Calculated properties

crystal	space group	case	functional	result	lab value
AsSeBr	P63mc	-	r2SCAN+D3(BJ)	enthalpy of formation -0.38 eV atom⁻¹	-
Au2Cu2Ni5	Immm	+2% (001) biaxial strain	PBEsol+DMFT	computed band gap Eg 0.00 eV	-
GeTa4C4Sn	I-4	-	WC	average DOS within approximately ±0.2 eV of the Fermi level 0.569 states/eV per atom	-
manganese dioxide (MnO2)	Pnnm	+1.5% equibiaxial strain in (001), other strain components zero	LDA	computed band gap Eg 0.00 eV	unstrained MnO2 (P42/mnm): band gap = 0.26 eV (powder)